Calculated properties

compound, space group, functional, remark, volume [Å³/atom], measured
LiBS2 (lithium metathioborate), I-42d, r2SCAN, -, 14.8, -
IrS2 (iridium(IV) sulfide), Pa-3, r2SCAN, -, 15.6, IrS2 (Pnma): volume = 16.54 Å³/atom (diffraction)
Al5Co2Ti, I4/mmm, HSE12s, -, 13.4, -
Br4Cl2CsLiTe, C2, mBEEF, doubtful: the cell isn't fully relaxed, 37.3, -